DFT results

Calculations on Cr2Ge3O12 (#15) with HSE yield a calculated smallest valence-to-conduction band separation at the same k-point of 2.49 eV and a calculated band gap including spin-orbit coupling of 2.41 eV.
With r2SCAN+U, we obtain for Cu2O (#39) a shear modulus G of 7 GPa and an E of 21 GPa. Experimentally, Cu2O (Cu2O type, Pn-3m) has a shear modulus of 10.35 GPa (Hill average from single-crystal elastic constants, ultrasonic pulse). Experimentally, Cu2O (cuprite, Pn-3m) has a Young's modulus of 30.12 GPa.
Calculations on ScZrCu2As3 (#160) with r²SCAN yield a bulk modulus B_0 of 108 GPa.
With HSE, we obtain for ZnInGaO4 (P2/m) a calculated smallest valence-to-conduction band separation at the same k-point of 3.40 eV. In the lab, ZnInGaO4 (R-3m) shows a band gap of 3.27 eV (powder, optical gap).
With rev-vdW-DF2, we obtain for Cs2GeAs2 (#72) an average volume per atom of 36.6 Å3/atom.
Calculations on Mg5In2 (#72) with r2SCAN+rVV10 yield a calculated band-gap energy of 0.00 eV.
With HSE, we obtain for Sr12Ga14O33 (#82) a calculated band-gap energy of 2.47 eV.
Calculations on Zn2V3AsO12 (#1) with r²SCAN yield a calculated band-gap energy of 2.49 eV.
Calculations on Sr3ThHf2N6 (#12) with r²SCAN yield a density of 8.32 g/cm3 and a cohesive energy per atom of 5.93 eV/atom.
Calculations on BiGaO3 (#161) with r²SCAN yield a density of 8.95 g/cm3 and a cohesive energy per atom of 4.38 eV/atom.
Calculations on Ac2S3 (#62) with DD-r2SCANH with spin-orbit coupling yield a calculated band-gap energy of 2.55 eV.
With GGA-PBEsol, we obtain for the (100) Ni2CuSi surface (#139) (no spin) a work function φ of 4.97 eV.
Calculations on BaSnN2 (#129) with HSE yield an average volume per atom of 17.7 Å3/atom.
With r²SCAN, we obtain for Zr2Pb2C (#164) a density of 8.92 g/cm3, a cohesive energy per atom of 5.42 eV/atom and a total DOS at the Fermi energy of 0.751 per eV per atom.
Calculations on TaMnSi4 (#123) with r²SCAN yield a density of 7.32 g/cm3, a formation energy with respect to competing phases of 91 meV per atom, a cohesive energy per atom of 5.23 eV/atom and a total DOS at the Fermi energy of 0.27 per eV per atom.
With r²SCAN, we obtain for LaNbMoAl4 (#119) a mean energy for a set of vacant lattice sites of 1.94 eV.